Simulation summary

HSE06 gives nitrogen-site phosphorus in Hf2N2Se (P6_3/mmc) (1 in 16) a theoretical largest gap near EF of 0.967 eV and a theoretical occupied-unoccupied gap of 0.967 eV. HISS gives Mg2NaCsSb2 (P4mm) a theoretical largest gap near EF of 1.625 eV and a theoretical occupied-unoccupied gap of 1.625 eV. BEEF-vdW predicts that LaNa2SbTe4 (P2/m) has a theoretical largest gap near EF of 0.951 eV and a theoretical occupied-unoccupied gap of 0.951 eV. PBEsol predicts that BeP2 (C2/c) has a theoretical largest gap near EF of 0.719 eV and a theoretical occupied-unoccupied gap of 0.719 eV. EV93 predicts that nitrogen-site phosphorus (4-fold site) in NaHCN2 (Pbcm) (6.25% P) has a theoretical largest gap near EF of 3.247 eV and a theoretical occupied-unoccupied gap of 3.247 eV. Measurements on undoped CuAlSe2 (I-42d) find a band gap of 2.67 eV (direct). DD-r2SCANH gives Ni substituting for Cu in CuAu-ordered CuAlSe2 (P-4m2) (1 in 8) (remark: doubtful) a theoretical largest gap near EF of 1.818 eV and a theoretical occupied-unoccupied gap of 1.818 eV. Experiment gives undoped SrHfO3 (cubic perovskite, Pm-3m) a band gap of 6.1 eV. DD-r2SCANH gives Ca substituting for Sr (4-fold site) in SrHfO3 (Cmcm) (1 in 8) a theoretical largest gap near EF of 6.727 eV and a theoretical occupied-unoccupied gap of 6.727 eV. HSE06 gives GeSi3 (Pmm2) a theoretical largest gap near EF of 0.764 eV and a theoretical occupied-unoccupied gap of 0.764 eV. Experimentally, Ta2NiO6 (P42/mnm) has an ordered moment of 1.6 μB (for Ni, 1.5 K, neutron powder diffraction). HSE06 gives Ta2NiO6 (P4_2/mnm) a theoretical largest gap near EF of 4.197 eV, a theoretical occupied-unoccupied gap of 4.197 eV and a maximum local spin moment of 1.727 μ_B. In experiments on undoped CdTe (F-43m), the band gap is 1.44 eV (298 K). DD-RSH-CAM gives Ru substituting for Cd in zinc-blende CdTe (F-43m) (1 in 16) (remark: doubtful) a theoretical largest gap near EF of 0.713 eV and a theoretical occupied-unoccupied gap of 0.713 eV. HSE06 predicts that bromine-site selenium in Cs2SCl4Br2 (I4/mmm) (1 in 8) (remark: doubtful: the run may have ended in a false, metastable or unconverged electronic or spin state) has a theoretical largest gap near EF of 2.118 eV and a theoretical occupied-unoccupied gap of 0.000 eV. HSE06 gives Cd4SeTe3 (Pc) a theoretical largest gap near EF of 1.304 eV and a theoretical occupied-unoccupied gap of 1.304 eV.